Simulation summary

| Compound | Symmetry | System | observed | Theory | Remark | Result |
|---|---|---|---|---|---|---|
| CaCdZn2Te4 | R3m | - | - | DFT (r2SCAN) | - | calculated smallest direct gap 1.275 eV |
| Bi4PtPd3Sc4 | P-43m, No. 215 | on the lattice of Gd4Pd3PtBi4 | - | DFT (r2SCAN) | - | lowest optical phonon at the zone centre (negative if imaginary) 58.92 cm⁻¹ |
| SnPb3SSe3 | Cm, No. 8 | - | - | DFT (r2SCAN) | - | formation energy -0.6 eV/atom |
| Pd3Au | I4/mmm | - | - | DFT (r2SCAN) | without LO-TO splitting | highest zone-center phonon 200 cm-1 |
| CdNaRbO2 | C2/m, No. 12 | - | - | DFT (PBEsol) | without LO-TO splitting | highest zone-center phonon 460 cm-1 |
| Sb2Se2Te | R-3m | -2% uniaxial strain along [0001] | unstrained Sb2Se2Te (R3m): volume 28.79 Å³/atom (diffraction) | rev-vdW-DF2 | - | volume 29 Å³/atom |
| Ge2Sn5C | Amm2 | - | - | DFT (r2SCAN) | - | volume 27 Å³/atom |
| SnGeSi | P3m1, No. 156 | -1% biaxial strain in the (0001) plane | - | hybrid DFT (HSE06) | - | volume 25 Å³/atom |
| BaInGa3 | I-4m2 | +3% biaxial strain in the (001) plane | - | DFT (r2SCAN) | - | lowest optical phonon at the zone centre (negative if imaginary) 52.95 cm⁻¹ |
| Rb2PoI6 | I4/m, No. 87 | - | - | SG4 | - | shear modulus (Hill average) 3.50 GPa; Young's modulus (Hill average) 9.22 GPa; elastic constant C11 15.00 GPa; elastic constant C12 2.89 GPa; elastic constant C13 6.25 GPa |
| Ag2HgSnSTe3 | Cm | - | - | DFT-LDA | - | lowest optical phonon at the zone centre (negative if imaginary) 23.89 cm⁻¹ |
| cubic titanium(III) fluoride | - | - | - | PBEsol+U | - | lowest optical phonon at the zone centre (negative if imaginary) 185.9 cm⁻¹ |
| Pt5SiAs | P4/mmm, No. 123 | - | - | hybrid DFT (HSE06) | - | formation energy -0.4 eV/atom |
| 4H-germanium | P63/mmc, No. 194 | -2.4% uniaxial strain along [11-20], other dimensions held | unstrained Ge (diamond type, Fd-3m): highest zone-centre phonon 301 cm⁻¹ (Raman scattering) | DFT (r2SCAN) | without LO-TO splitting | highest zone-center phonon 307 cm-1 |
| Al5Ni4Rh | P4/mmm, No. 123 | - | - | DFT (PBEsol) | - | calculated band gap 0.0 eV |
| Hg6S5Se | C222, No. 21 | - | - | DFT (r2SCAN) | - | density 7.506 g/cm³; mean distance to the nearest neighbour 2.573 Å; lattice constant a 5.972 Å; lattice constant b 17.90 Å; lattice constant c 5.972 Å; mean distance from the Hg site to its 4 nearest neighbours 2.586 Å |